We ran GGA-PBEsol on rock-salt ILi (pressure: 2 GPa) and found that its volume is 23.9 Å³/atom. Experimentally, ILi (Fm-3m) at ambient pressure has a volume of 27.00 Å³/atom (diffraction).

We ran GGA-PBEsol on LaCuS2 (space group R-3m) and found that its elastic constant C11 is 67.96 GPa, its elastic constant C12 is 35.09 GPa, its elastic constant C13 is 47.87 GPa, its elastic constant C33 is 120.1 GPa and its elastic constant C44 is -1.29 GPa.

We ran r2SCAN meta-GGA on Ta3AlC (space group Pm-3m) and found that its volume is 15.6 Å³/atom.

When Al₂TiW (space group No. 123) (using the TiCuAl₂ cell parameters) is calculated with r2SCAN meta-GGA, the density of states within about 0.2 eV of the Fermi level is 0.790 states/eV per atom.

We ran PET-MAD-S 1.6+D3(BJ) (machine-learned potential) on B3 OZn and found that its volume is 11.7 Å³/atom. As measured, OZn (P63mc) has a volume of 11.90 Å³/atom (293 K, diffraction).

We ran PBE+D3 on zinc-blende AlP (space group No. 216) and found that its volume is 20.5 Å³/atom.

We ran GGA-PBEsol on Nowotny–Juza LiNZn and found that its bulk modulus is 128 GPa.

We ran GGA-PBEsol on B1 PSc and found that its volume is 18.1 Å³/atom. In experiments on it, the volume is 18.74 Å³/atom (diffraction).